DFT results

Q: What does r2SCAN give for Ti6HgTl (Pm-3)?
A: The ρ_calc is 8.12 g/cm3, the ΔE vs. competing phases is 2 meV atom⁻¹, the crystal binding energy relative to isolated atoms is 3.94 eV atom⁻¹ and the total density of states (TDOS) at E_F is 0.52 per eV per atom.

Q: What does r2SCAN+rVV10 give for the (001) surface plane of La₁₆Pd₁₅GeSb₃₂ (I-42m)?
A: The surface energy per unit area is 0.99 J m-2.

Q: What does r2SCAN+rVV10 give for RbSH (P21/m)?
A: The volume per atom is 25.6 Å³ per atom.

Q: What does r2SCAN+D4 give for HfCl (R-3m)?
A: The ρ_calc is 8.04 g/cm3, the ΔE vs. competing phases is -132 meV atom⁻¹ and the total density of states (TDOS) at E_F is 0.17 per eV per atom.

Task: estimate the the study of a defect (r2SCAN, against HSE06's band edges) result for As-site Ge (GeAs) in MgAs₂ (I4₁22).
Answer: defect formation energy for a midgap Fermi level, minimized over the allowed atomic chemical potentials 1.36 eV

Task: estimate the HSE06 result for CdIn4Sb4Se (R3m).
Answer: calculated direct gap E_g^dir 0.32 eV and calculated band gap including spin-orbit coupling 0.06 eV

Task: estimate the r2SCAN+rVV10 result for the (001) surface of La4Pd3Bi8 (P-4m2).
Answer: surface energy per unit area 0.76 J m-2

Task: estimate the r2SCAN+rVV10 result for AgC₂N₃ (silver dicyanamide) (P3₁21).
Answer: bulk modulus B_0 22 GPa

Task: estimate the HSE06 result for Mg₂AsN₃ (Cmc2₁).
Answer: smallest HSE06 direct gap between the first and second conduction bands near the band edge (up to 5 eV) 1.70 eV

Q: What does HSE06 give for laihunite (Fe₃Si₂O₈)?
A: The calculated E_g is 1.41 eV.

Task: estimate the r2SCAN result for Sc6SiS4 (Cmcm).
Answer: shear modulus 48 GPa and Young's modulus (Y) 123 GPa

Task: estimate the vdW-DF-cx result for alpha-gallium germanium telluride.
Answer: volume per atom 27.6 Å³ per atom

Q: What does r2SCAN give for ZnP₄O₁₁ (zinc ultraphosphate) (P-1)?
A: The volume per atom is 12.4 Å³ per atom.
Experimentally, ZnP4O11 (P21/c) has a volume of 12.82 Å³/atom (diffraction).

Q: What does revTPSS give for MoRu₃ (P-6m2)?
A: The volume per atom is 13.9 Å³ per atom.

Q: What does HSE06 give for Li₁₆Fe₈GaB₇O₃₂ (C2)?
A: The volume per atom is 9.6 Å³ per atom.

Task: estimate the r2SCAN result for Pr₂Pd₃Al₅ (Ibam) (remark: 4f levels left out).
Answer: calculated E_g 0.00 eV